First-principles data

RbLaSn2O6 [P4/mmm] was studied in MACE-MPA-0 (machine-learned potential) (remark: without LO-TO splitting), where its ω<sub>max</sub>(Γ) equals 679 cm⁻¹.
Within DFT-PBEsol, tetragonal magnesium cadmium telluride MgCdTe<sub>2</sub> [P-4m2, #115] (uniaxial strain ε = +2.4% along [001]) (remark: without LO-TO splitting) is found to have an ω<sub>max</sub>(Γ) of 258 cm⁻¹.
KI [Pm-3m] was studied in DFT (LDA) (remark: without LO-TO splitting), where its ω<sub>max</sub>(Γ) equals 88 cm⁻¹. Experiment gives KI (Fm-3m) a highest zone-centre phonon of 101 cm⁻¹ (film, far-infrared transmission).
Within PET-OMat-S (machine-learned potential), tetragonal yttrium scandium nitride YScN<sub>2</sub> [P4/mmm, #123] (uniaxial strain ε = -1.5% along [100]) (remark: without LO-TO splitting) is found to have an ω<sub>max</sub>(Γ) of 506 cm⁻¹.
Within rigid-ion Morse (force field), hexagonal gadolinium sesquioxide [P-3m1, #164] (under uniaxial strain of -4.5% in the [1-100] direction, other dimensions fixed) (remark: without LO-TO splitting) is found to have an ω<sub>max</sub>(Γ) of 526 cm⁻¹. When unstrained Gd2O3 (Ia-3) is measured, the highest zone-centre phonon is 569 cm⁻¹ (powder, Raman).
hexagonal TaC (tantalum(IV) carbide) [P-6m2, #187] (using the MoC cell parameters) was studied in BLYP (remark: without LO-TO splitting), where its ω<sub>max</sub>(Γ) equals 568 cm⁻¹.
Within MACE-MPA-0 (machine-learned potential), Mg2HgIn2Si [Pm] (remark: without LO-TO splitting) is found to have an ω<sub>max</sub>(Γ) of 218 cm⁻¹.
Within DFT-r2SCAN, tetragonal potassium copper hydride KCuH<sub>3</sub> [I4/mcm, #140] ((001)-plane biaxial strain: +3%) (remark: without LO-TO splitting) is found to have an ω<sub>max</sub>(Γ) of 1610 cm⁻¹.
Within DFT-PBE, trigonal mercury zinc sulfide HgZnS<sub>2</sub> [P3m1, #156] (under uniaxial strain of +1.6% in the [0001] direction, other dimensions fixed) (remark: without LO-TO splitting) is found to have an ω<sub>max</sub>(Γ) of 296 cm⁻¹.
Within DFT-PBEsol, tetragonal magnesium zinc oxide MgZn<sub>2</sub>O<sub>3</sub> [I-4m2, #119] ((100)-plane biaxial strain: +0.5%) (remark: without LO-TO splitting) is found to have an ω<sub>max</sub>(Γ) of 576 cm⁻¹.
alpha-Sr3P2O8 [R-3m] was studied in DFT (LDA) (remark: without LO-TO splitting), where its ω<sub>max</sub>(Γ) equals 1056 cm⁻¹. In experiments on it, the highest zone-centre phonon is 1071 cm⁻¹ (powder, Raman).
hexagonal scandium thallium sulfide ScTlS<sub>2</sub> [P6<sub>3</sub>/mmc, #194] ((10-10)-plane biaxial strain: +1.2%) was studied in DFT-PBE (remark: without LO-TO splitting), where its ω<sub>max</sub>(Γ) equals 346 cm⁻¹.
Al4P3As [Amm2] (on the lattice of Ga4P3As) was studied in DFT-r2SCAN (remark: without LO-TO splitting), where its ω<sub>max</sub>(Γ) equals 438 cm⁻¹.
MoSSe [P-3m1] was studied in optB88-vdW (remark: without LO-TO splitting), where its ω<sub>max</sub>(Γ) equals 370 cm⁻¹. When MoSSe (Janus 2H-type monolayer, P3m1) is measured, the highest zone-centre phonon is 441 cm⁻¹ (monolayer, 298 K, Raman).
Within DFT-PBE, cubic intermetallic OsPb [P2<sub>1</sub>3, #198] (remark: without LO-TO splitting) is found to have an ω<sub>max</sub>(Γ) of 171 cm⁻¹.
tetragonal lanthanum iron aluminum oxide La<sub>2</sub>FeAlO<sub>6</sub> [P4/mmm, #123] was studied in PET-OMat-S (machine-learned potential) (remark: without LO-TO splitting), where its ω<sub>max</sub>(Γ) equals 679 cm⁻¹.
Within MACE-MPA-0 (machine-learned potential), cubic intermetallic MnCoCuPb [F-43m, #216] (remark: without LO-TO splitting) is found to have an ω<sub>max</sub>(Γ) of 167 cm⁻¹.
tetragonal GeO<sub>2</sub> (germanium(IV) oxide) [I4<sub>1</sub>/amd, #141] (using the TiO<sub>2</sub> cell parameters) was studied in DFT-PBEsol (remark: without LO-TO splitting), where its ω<sub>max</sub>(Γ) equals 738 cm⁻¹. As measured, unstrained GeO2 (rutile, P42/mnm) has a highest zone-centre phonon of 870 cm⁻¹ (single crystal, nonpolarized backscattering Raman).
Si5C3 [P-43m] (-1.5% biaxial strain in the (001) plane) was studied in DFT-PBE (remark: without LO-TO splitting), where its ω<sub>max</sub>(Γ) equals 690 cm⁻¹.
Within GFN1-xTB (tight binding), hexagonal SiGe [P-6m2, #187] (remark: without LO-TO splitting) is found to have an ω<sub>max</sub>(Γ) of 380 cm⁻¹. Measurements on Si0.5Ge0.5 (diamond-type random alloy, Fd-3m) find a highest zone-centre phonon of 490 cm⁻¹ (film, 300 K, Raman scattering).
beta-tellurium(VI) oxide (at a pressure of 15 GPa) was studied in PBE+D3(BJ) (remark: without LO-TO splitting), where its ω<sub>max</sub>(Γ) equals 720 cm⁻¹.
Within DFT-PBEsol, monoclinic scandium aluminum nitride ScAlN<sub>2</sub> [C2/m, #12] ((010)-plane biaxial strain: -1.6%) (remark: without LO-TO splitting) is found to have an ω<sub>max</sub>(Γ) of 735 cm⁻¹.
Within AM05, a sheet of MgBr2 (remark: without LO-TO splitting) is found to have an ω<sub>max</sub>(Γ) of 343 cm⁻¹.
trigonal WMoSTe<sub>3</sub> [P3m1, #156] ((0001)-plane biaxial strain: +2%) was studied in rev-vdW-DF2 (remark: doubtful: the k-mesh, or the interpolation on it, may be too coarse; without LO-TO splitting), where its ω<sub>max</sub>(Γ) equals 360 cm⁻¹.
Within DFT-PBE, MgZnO2 [R3m] (-4.5% biaxial strain in the (0001) plane) (remark: without LO-TO splitting) is found to have an ω<sub>max</sub>(Γ) of 568 cm⁻¹.
tetragonal ZrTiO<sub>4</sub> (zirconium titanate) [I-4m2, #119] ((001)-plane biaxial strain: -2%) was studied in MACE-MPA-0+D3(BJ) (machine-learned potential) (remark: without LO-TO splitting), where its ω<sub>max</sub>(Γ) equals 663 cm⁻¹. Experiment gives unstrained ZrTiO4 (alloy, Pbcn) a highest zone-centre phonon of 799 cm⁻¹ (Raman spectroscopy).
Within DFT (LDA), rock-salt rubidium iodide [Fm-3m, #225] (remark: without LO-TO splitting) is found to have an ω<sub>max</sub>(Γ) of 86 cm⁻¹. As measured, RbI (Fm-3m) has a highest zone-centre phonon of 76 cm⁻¹ (film, far-infrared transmission).
orthorhombic sodium lithium sulfide Na<sub>5</sub>LiS<sub>6</sub> [Amm2, #38] (at a pressure of 1 GPa) was studied in DFT-PBE (remark: without LO-TO splitting), where its ω<sub>max</sub>(Γ) equals 457 cm⁻¹.
Within WC, tetragonal calcium zirconium tin oxide Ca<sub>2</sub>ZrSnO<sub>6</sub> [P4/mmm, #123] (remark: without LO-TO splitting) is found to have an ω<sub>max</sub>(Γ) of 830 cm⁻¹.
Within optB88-vdW, rock-salt scandium(III) nitride (uniaxial strain ε = +1.5% along [001]) (remark: without LO-TO splitting) is found to have an ω<sub>max</sub>(Γ) of 292 cm⁻¹. Experiment gives ScN (Fm-3m) a highest zone-centre phonon of 340.7 cm⁻¹ (film, spectroscopic ellipsometry).
hexagonal magnesium cadmium oxide MgCd<sub>4</sub>O<sub>5</sub> [P6<sub>3</sub>mc, #186] was studied in SevenNet-l3i5 (machine-learned potential) (remark: without LO-TO splitting), where its ω<sub>max</sub>(Γ) equals 534 cm⁻¹.
rhombohedral Al<sub>4</sub>As<sub>3</sub>Sb [R3m, #160] ((0001)-plane biaxial strain: -2%) was studied in GFN1-xTB (tight binding) (remark: without LO-TO splitting), where its ω<sub>max</sub>(Γ) equals 417 cm⁻¹.